Computed values

PET-MAD-S 1.6 (machine-learned potential) predicts that the neutral Sn_Ge defect in zinc-blende Sn0.5Ge0.5 (32-atom simulation cell, Sn-rich chemical potentials) has a formation enthalpy of 0.15 eV.
GGA-PBE gives Ge substituting for N in ScN (I4/mmm) (under -3% of biaxial strain in the (001) plane, 6.25% Ge) a lattice parameter a of 3.094 Å, a unit-cell parameter c of 4.718 Å, a doped-site bond distance d_avg, averaged over the 6 nearest neighbours of 2.412 Å and a volume change per atom of 2.535 %.
In experiments on Sb2Se3 (orthorhombic, Pbnm setting, Pnma), the ionisation energy is 5.13 eV ((100) face, XPS valence band edge and secondary electron cut-off). LDA gives an isolated sheet of rhombohedral diantimony triselenide (1 monolayer) an ionization potential (IP) of 5.70 eV.
GGA-PBEsol predicts that CuPt-type In0.5Al0.5P (11-20) (4.0 Å slab) has a CBM depth below vacuum of 3.76 eV.
GGA-PBEsol predicts that the (001) surface of MgPt2Al (P21) (5.0 Å film) (remark: doubtful) has a near-Fermi-level density of states (DOS, window half-width ≈ 0.2 eV) of 0.401 states/eV per atom.
HSE06@PBE gives the (010) surface of Ge2N2O (Cc) (8.1 Å film) an ionization potential (IP) of 7.48 eV.
MACE-MPA-0 (machine-learned potential) predicts that Mo3 Nb1 W2 (C2/m, No. 12) has a G_Hill of 118.8 GPa, a Young's modulus (Voigt–Reuss–Hill average) of 316.7 GPa, a νH of 0.333, a longitudinal wave velocity of the polycrystalline aggregate of 6.088 km/s, a transverse elastic wave velocity in the polycrystal of 3.049 km/s and a Debye characteristic temperature from elastic data of 402.4 K.
PET-OMat-S (machine-learned potential) gives zinc-blende gallium mononitride (110) (F-43m, No. 216) (9.5 Å slab) a surface energy of 1.74 J/m².
r²SCAN predicts that an isolated sheet of ordered W0.5Mo0.5Se2 (Pmma, No. 51) (N = 3 layers) has an effective mass of electrons of 0.69 m_e.
WC gives La1 Sc1 Si1 (100) (I4/mmm, No. 139) (6.5 Å slab) (remark: doubtful: it includes the strain energy of another functional's geometry) a surface energy of 1.38 J/m².
GGA-PBE predicts that copper(II) sulphide (CuS) (Cmcm, No. 63) has a near-Fermi-level density of states (DOS, window half-width ≈ 0.4 eV) of 0.304 states/eV per atom.
PET-OMat-S+D3(BJ) (machine-learned potential) predicts that the neutral Va_Zn defect (site 2 of 5) in Cd1 S6 Zn5 (P3m1, No. 156) (vs. pure elements, 36 atoms/cell) has a formation enthalpy of 3.83 eV.
PBE+D3 gives Se substituting for Cl in Cd2PCl (R3m) (under +2.4% of biaxial strain in the (0001) plane (on the ordered crystal's own axes), 1 in 7) a substitutional energy of 0.25 eV.
GGA-PBE predicts that Au2 Ge1 Na2 Pb1 (010) (Cm, No. 8) (6.9 Å slab) has a mean nearest-neighbour (NN) spacing of 2.778 Å, a slab thickness between the outermost nuclei of 5.280 Å and a shortest interatomic contact of 2.525 Å.
PBE+D3(BJ) predicts that S4 Ta1 W1 (Cm, No. 8) has a cell volume per atom of 17.9 Å³/atom.
GGA-PBE predicts that In2 N5 Sc2 Y1 (010) (Immm, No. 71) (9.3 Å slab) has an ionization potential (IP) of 3.97 eV.
GGA-PBE predicts that 1T-lithium titanium disulfide (10-10) (P-3m1, No. 164) (8.8 Å slab) has a WF of 4.72 eV.
r2SCAN+D3(BJ) gives ordered Hf0.5Zr0.5SnS4 (Pm, No. 6) a cell volume per atom of 22.9 Å³/atom.
GGA-PBE gives the Bi_Zr defect in ordered Hf0.5Zr0.5O2 (Cmmm, No. 65) (1/4 substitution) (remark: doubtful: it includes the strain energy of another functional's geometry) a substitutional energy of 8.02 eV.
GGA-PBEsol predicts that SiGe (R-3m) has a cell volume per atom of 21.4 Å³/atom.
GGA-PBE predicts that ordered CuGa0.5Al0.5O2 (001) (Pnnm, No. 58) (7.3 Å slab) (remark: doubtful: it includes the strain energy of another functional's geometry) has a surface energy of 1.08 J/m².
GGA-PBE gives Pb1 Se1 Sn4 Te4 (100) (I4mm, No. 107) (4.5 Å slab) an ionization potential (IP) of 4.71 eV.
HSE03 gives ordered In0.8Al0.2P0.6As0.4 (11-20) (R3m, No. 160) (6.2 Å slab) a CBM depth below vacuum of 4.54 eV.
LDA predicts that Mo2 N3 Zr1 (10-10) (P6_322, No. 182) (4.3 Å slab) has a computed electronic band gap of 0.00 eV.